Computed values

cubic CaZrO3 (Pm-3m) by r2SCAN0 => energy of formation -3.45 eV per atom [experiment: CaZrO3 (Pnma): formation enthalpy -1766.9 kJ/mol (298 K)]
monoclinic Ta₂TeSe₂ (P2₁/m) by r²SCAN => energy of formation -0.71 eV per atom
hexagonal ErCuIn (P6̄2m) by r²SCAN => energy of formation -0.50 eV per atom
Ti5TaN6 (P63/mmc) by r²SCAN => energy of formation -1.83 eV per atom
trigonal MgIn₂C₂ (P3̄m1) by r²SCAN => energy of formation 0.75 eV per atom
orthorhombic Sn(SCN)F (Pnma) by r2SCAN+rVV10 => energy of formation -0.65 eV per atom
β-Co by r2SCAN+rVV10 => energy of formation 0.00 eV per atom [experiment: formation enthalpy 0.11 kcal/mol (β, fcc, 298 K, relative to α hexagonal Co)]
hexagonal CuS by r2SCAN+rVV10 => energy of formation -0.28 eV per atom [experiment: formation enthalpy -53 kJ/mol, or -0.275 eV/atom (hexagonal)]
α-CdSO4 (Pmn21) by r²SCAN => energy of formation -1.53 eV per atom [experiment: formation enthalpy -933.2 kJ/mol (powder, standard thermochemical table)]
tetragonal ordered MgSe₀.₅S₀.₅ (P4̄m2) by r2SCAN+rVV10 => energy of formation -1.54 eV per atom
monoclinic MgAl₁₀O₁₆ (P2/m) by r²SCAN => energy of formation -3.24 eV per atom
tetragonal NaGaTe₂ (I4/mcm) by r2SCAN+rVV10 => energy of formation -0.71 eV per atom
cubic Zr₆Co₁₆Si₇ (Fm3̄m) by r²SCAN => energy of formation -0.60 eV per atom
cobalt bloom (Co₃(AsO₄)₂·8H₂O) by r2SCAN+U+rVV10 => energy of formation -1.22 eV per atom
Ta2Be17 (R-3m) by r²SCAN => energy of formation -0.20 eV per atom
trigonal CaAu₆Bi₂ (P3m1) by r²SCAN => energy of formation -0.28 eV per atom
monoclinic Ca₄YO(BO₃)₃ (Cm) by r²SCAN => energy of formation -3.24 eV per atom
orthorhombic V₃Mn₄Al (Pmmm) by r²SCAN => energy of formation -0.29 eV per atom
monoclinic Rb₂SiS₃ (C2/m) by r2SCAN+rVV10 => energy of formation -1.32 eV per atom
tetragonal MgGa₂HfN₄ (I4̄2m) by r²SCAN => energy of formation -0.99 eV per atom
orthorhombic HfCoGe (Pnma), spin-restricted by r²SCAN => energy of formation -0.61 eV per atom
monoclinic Sr₃As₁₄ (P2₁/c) by r²SCAN => energy of formation -0.50 eV per atom
hexagonal YFeCo₃B (P6/mmm) by r²SCAN => energy of formation -0.25 eV per atom
monoclinic V₃Se₄ (C2/m) by r2SCAN+rVV10 => energy of formation -1.05 eV per atom
trigonal SiH (P3̄m1) by r2SCAN+rVV10 => energy of formation 0.05 eV per atom
SrLaAu3 (Cmcm) by GGA-PBEsol => energy of formation -0.73 eV per atom
CdIn4As4Se (R3m) by r2SCAN+rVV10 => energy of formation -0.42 eV per atom
Rb2Al2O(OH)6 (Aea2) by r²SCAN => energy of formation -1.90 eV per atom
Mg2Si2AsP3 (C2) by r²SCAN => energy of formation -0.50 eV per atom
chalcopyrite CdSnAs2 (I-42d) by r2SCAN+rVV10 => energy of formation -0.18 eV per atom [experiment: formation enthalpy -60.7 kJ/mol]
NiCoS4 (P21/c) by r²SCAN => energy of formation -0.44 eV per atom
NaCl-type SnSe by r2SCAN+rVV10 => energy of formation -0.44 eV per atom [experiment: SnSe (Pnma): formation enthalpy -83.27 kJ/mol (298 K, Knudsen effusion mass spectrometry)]